r²SCAN gives Rb$_7$Pb$_7$O$_9$(BO$_3$) in R3 a V/N of 23.9 A^3/atom.
r²SCAN, static, by perturbation theory predicts that LiHgAsS$_4$ in I-4 has a max. static d$_{eff}$ (all polarizations parallel) of 53.64 pm/V and a static Kurtz–Perry effective NLO coefficient d$_{KP}$ of 39.26 pm/V.
phonons alone in r²SCAN, at 300 K gives Co2NiGaGe2 in Cmmm (spin-orbit: if heavy) a phonon contribution to the electrical resistivity at 300 K at the r2SCAN level, with any spin-orbit coupling (SOC) correction included of 7.75 μΩ-cm and an electron MFP at 300 K (r²SCAN, incl. SOC correction if any) of 15.2 nm.
r²SCAN gives KTl$_2$La$_3$Se$_6$ in P-3m1 a ρ$_{calc}$ of 5.71 g/cm3, an energy above the convex hull of competing phases of 0 meV atom⁻¹ and an atomisation energy per atom of 4.48 eV/atom.
r²SCAN+U gives K4Cu3O2(BO3) in P-4 a ΔH$_f$ of -1.53 eV/atom.
r²SCAN+rVV10 predicts that PdAu$_2$Te$_6$ in P-31m has a Drude plasma frequency for E ∥ a of 5.93 eV, an unscreened plasma frequency along b of 5.93 eV, a plasma frequency for light polarized along c of 6.71 eV and a maximum directional plasma frequency ω$_p$,max of 6.71 eV.
Boltzmann equation in the hybrid HSE06 predicts that Cu$_3$GeTa$_2$NbO$_{11}$ in C2/c (temperature: 300) has an orientationally averaged κ$_{ph}$ at T = 300 K from the BTE with HSE06 force constants of 2.12 W/m·K, a phonon thermal conductivity κ$_{ph}$ in the direction where it is lowest, from the Boltzmann equation with HSE06 at 300 K of 1.67 W/m·K, a lattice thermal conductivity anisotropy ratio κ$_{max}$/κ$_{min}$ at 300 K (BTE, HSE06) of 1.70, a mean relative phonon linewidth at 300 K (BTE, HSE06) of 4.60 % and a HSE06 BTE fraction of phonon thermal conductivity arising from intermode tunneling at 300 K of 33.00 %.
r²SCAN+U predicts that VO2(M1) in P21/c has a V/N of 9.9 A^3/atom. Measurements on it find a volume of 9.84 Å³/atom (diffraction).
r²SCAN predicts that the (11-20) surface of Zr4Ni4GaGe2As in R3m (no spin) has a vacuum work function of 3.90 eV.
r²SCAN predicts that ordered Ba$_{0.5}$Ca$_{0.5}$Si$_2$ in I-4m2 has a total magnetic moment per atom of 0.00 μ_B/atom.
AMSET without the carriers' screening of phonons (r²SCAN's bands fitted to HSE06's, with spin-orbit coupling) gives stannite Cu$_2$ZnSiTe$_4$ (temperature: 900, bands: hse06, carriers: electrons, doping: 19) a Fröhlich scattering rate for electrons in the pristine material at 900 K of 41.3 per ps and an n-type Seebeck coefficient S (10¹⁹ cm⁻³, 900 K, AMSET) of -330 μV K⁻¹.
r²SCAN gives MnFeNi$_2$B$_4$ in Pmm2 a maximum local magnetic moment of 2.36 μ_B, a magnetisation μ$_{0M}$ of 0.81 T, an abs((N_↑ − N_↓)/(N_↑ + N_↓)) at E$_F$ of 20 % and an energy gain of the FM state over the most stable alternative spin configuration of 10.2 meV per magnetic atom.
r²SCAN gives ThCoSi in P6$_3$/mmc a smallest zone-centre mode Grüneisen parameter γ$_i$ (ω > 50 cm⁻¹) of 0.27, a Grüneisen parameter γ of the highest Γ-point mode of 1.75, a slope of wavenumber versus pressure for the highest mode at the Brillouin zone centre of 4.83 cm⁻¹ per GPa, a frequency of the highest optical mode at q = 0 neglecting LO–TO splitting of 341 cm-1, a pressure-induced shift rate of the highest-frequency Raman peak of 4.83 cm⁻¹ per GPa and a bulk modulus B under hydrostatic conditions of 124 GPa.
Boltzmann equation in PET-MAD, on a structure that the potential relaxed and DFT didn't gives Cs$_2$Pb$_2$O$_3$ in I2$_1$3 (temperature: 300) a relative coherence contribution to the lattice thermal conductivity at 300 K (BTE, machine-learned potential) of 20.21 %, a Γ$_{4ph}$/Γ$_{total}$ of heat-carrying modes (300 K, BTE, ML potential) of 13.8 %, a phonon mean free path at 50% cumulative lattice thermal conductivity at 300 K (BTE, machine-learning potential) of 20.0 nm, a κ$_{ph}$(300 K) along a from Boltzmann transport with a machine-learned force field of 0.86 W/m·K, a bb component of the lattice thermal conductivity tensor at 300 K (BTE with MLIP force constants) of 0.86 W/m·K and a lattice thermal conductivity κ$_L$ in the c direction at 300 K from the phonon BTE with a machine learning interatomic potential of 0.86 W/m·K.
r²SCAN predicts that Si$_6$P in Pnma has a total magnetic moment per atom of 0.00 μ_B/atom.
r²SCAN predicts that Ba$_3$Au$_3$InO$_6$ in R-3m has a V/N of 21.2 A^3/atom.
r²SCAN predicts that CuAl3 in Cmcm has a ΔH$_f$ of -0.09 eV/atom.
r²SCAN gives Sc$_3$SiN$_2$ in P6$_3$/mmc a ρ$_{calc}$ of 3.83 g/cm3, an energy above the convex hull of competing phases of 98 meV atom⁻¹, an atomisation energy per atom of 6.03 eV/atom and an electronic DOS g(E$_F$) of 0.18 per eV per atom.
r²SCAN predicts that a (1 0 0) slab of Rb$_2$ZnSiTe$_4$ in I-42m has a surface formation energy of 0.21 J m-2.
r²SCAN+rVV10 predicts that CsInSb$_4$ in Pnma (temperature: 300) has a lattice thermal conductivity along the most conductive direction at 300 K (BTE, r2SCAN) of 2.80 W/m·K, a Tr(κ$_L$)/3 of the isotopically pure material at 300 K (BTE, r2SCAN functional) of 1.36 W/m·K, a r2SCAN BTE 4ph share of heat-carrying phonon scattering at T = 300 K of 14.0 %, a phonon MFP at 50% of cumulative κ$_L$ at 300 K from the Boltzmann transport equation with r2SCAN of 15.2 nm, a lattice thermal conductivity along the a axis at 300 K from the Boltzmann transport equation with r2SCAN of 0.69 W/m·K and a phonon thermal conductivity along b at 300 K from r²SCAN Boltzmann transport calculations of 2.80 W/m·K.
r²SCAN predicts that Li$_3$Au$_2$Sn$_2$ in P-4m2 has a compression modulus of 64 GPa.
a photodiode's simulation (drift-diffusion, with HSE06's gap and carriers and r²SCAN's spectrum) gives chalcopyrite MgSiAs$_2$ in I-42d (remark: for evenly absorbed light, since the calculation absorbs none) a photodiode 3 dB bandwidth of 67.40 GHz and a J$_{sat}$ of 29238.3 A/cm².
HSE gives BaSrMgIrO$_6$ in F-43m (remark: with a line 97% as strong at 639 cm⁻¹) a HSE06 frequency of the most intense IR mode of 304 cm-1.
optB86b-vdW gives BaAu$_2$ in P6/mmm a ρ$_{calc}$ of 10.62 g/cm3, an energy above the convex hull of competing phases of -62 meV atom⁻¹ and an electronic DOS g(E$_F$) of 0.30 per eV per atom.